Al₃N₂As [P3m1], fixed Al₃N₂P cell by r2SCAN => lowest zone-center optical phonon frequency (negative if imaginary) 51.78 cm⁻¹
Ga₇As₄Sb₃ [R3m], pressure: 4 GPa by HISS => cell volume per atom 23.7 Å3/atom
GeSc4STe6 [P-3m1] by LDA (remark: doubtful: the gap is so narrow that the bands may be crossed or inverted) => theoretical band gap 0.03 eV
spinel Ni₂GeO₄ by MS-B86bl => cell volume per atom 10.1 Å3/atom
BiPO₄ [Cmcm] by PBEsol+D3 => theoretical band gap 3.63 eV [experiment: BiPO4 (P21/c): band gap 3.92 eV (powder, diffuse reflectance)]
K₃NaH₂O₂Cl₂ [Pm] by PBEsol => direction-averaged optical dielectric constant 2.440, zero-frequency electronic refractive index (directional average) 1.562
orthorhombic CsSnBr3 [Pnma] by HSE06 => theoretical band gap 3.19 eV
Zn₂NiCu [P4/mmm] by PBEsol => intrinsic resistivity at 300 K 5.0 micro-ohm cm
Ti₂ZnN [P6₃/mmc] by SOGGA => electronic density of states near the Fermi level (within about 0.2 eV) 0.535 states/eV per atom
Ba3SrZn2Bi2Sb2 [Pm] by PBEsol => elastic Debye temperature θ_D 151.4 K
Cu₃In₂ [P3̄m1] by r2SCAN+SOC => enthalpy of formation -0.01 eV per atom
SrIn2I4 [C2/m] by r2SCAN+rVV10 => m_h* (harmonic average over directions) 1.051 m₀
SrZrPbO5 [P-1] by SevenNet-0 (machine-learned potential) => bulk modulus B_0 76 GPa
post-perovskite MgGeO₃ by HSE12 => theoretical smallest direct gap 5.300 eV [experiment: MgGeO3 (Pbca): optical gap 5.68 eV (polycrystal, 295 K, diffuse reflectance)]
LiZrRhSn [F-43m], -0.75% biaxial strain in the (001) plane by HSE06 => theoretical band gap 1.80 eV
Ba₂PdCu [R3m] by r2SCAN => enthalpy of formation -0.33 eV per atom
In₂GaPAs₂ [Imm2] by PBEsol => cell volume per atom 25.3 Å3/atom
Pb₂Cd₂S₃Te [Pm], +1.5% uniaxial deformation along [010] by PBEsol => cell volume per atom 29.4 Å3/atom
GeCu [P6₃/mmc] by r2SCAN => D_calc 7.425 g/cm³, mean nearest-neighbor separation 2.472 Å, cell parameter a 3.801 Å, c lattice constant 4.868 Å, average Ge-site bond length (6 nearest neighbors) 2.509 Å
ordered Hf₀.₅Ti₀.₅N [P3̄m1] by AM05 => cell volume per atom 10.3 Å3/atom
YCoAl₂ [Cmcm], under uniaxial strain of +1.5% in the [100] direction, other dimensions fixed by r2SCAN => electronic density of states near the Fermi level (within about 0.2 eV) 0.725 states/eV per atom, strain energy 2.218 meV/atom, σ (uniaxial, tension positive) 2.576 GPa
BaCrNiAs₂ [I4̄m2], pressure: 16 GPa by LAK (remark: doubtful) => electronic density of states near the Fermi level (within about 0.2 eV) 0.253 states/eV per atom, spin polarisation of the electronic states near the Fermi level 88.48 %, maximum spin magnetic moment on a single atom 2.774 Bohr magnetons
InTe [R3̄m] by MN12-SX => theoretical band gap 0.48 eV [experiment: InTe (tetragonal TlSe-type, I4/mcm): band gap 0.4 eV (77 K, scanning tunnelling spectroscopy)]
PdSe₂ [Pa3̄] by PET-OMAD-S (machine-learned potential) => cell volume per atom 19.4 Å3/atom [experiment: PdSe2 (Pbca): volume 21.20 Å³/atom (diffraction)]
Cu₂SiS₃ [Imm2], -1.5% (010) biaxial strain by r2SCAN => theoretical smallest direct gap 0.569 eV [experiment: unstrained Cu2SiS3 (Cc): band gap 2.56 eV (powder)]
YCuNiP₂ [I4̄m2] by HSE06 => electronic density of states near the Fermi level (within about 0.2 eV) 0.203 states/eV per atom
CdGaAlSTe3 [P1] by HSEsol => theoretical band gap 2.32 eV
NbVMo2Se8 [Pmm2] by PBEsol => electronic density of states near the Fermi level (within about 0.4 eV) 0.570 states/eV per atom, maximum spin magnetic moment on a single atom 0.000 Bohr magnetons
Na₆Al₂AsP₃ [Cm] by PBEsol => transverse sound velocity v_t of the polycrystalline aggregate 2.632 km s⁻¹, elastic Debye temperature θ_D 307.9 K
Cs₂Li₄PSb [Pmm2] by r2SCAN+D4 => theoretical band gap 1.07 eV
ScIn₂AlN₄ [Cmmm] by MACE-MPA-0 (machine-learned potential) => lowest zone-center optical phonon frequency (negative if imaginary) -61.44 cm⁻¹
CuGa₅O₈ [F4̄3m] by PBEsol+D3(BJ) => electronic density of states near the Fermi level (within about 0.4 eV) 0.403 states/eV per atom, spin polarisation of the electronic states near the Fermi level -24.30 %, maximum spin magnetic moment on a single atom 0.179 Bohr magnetons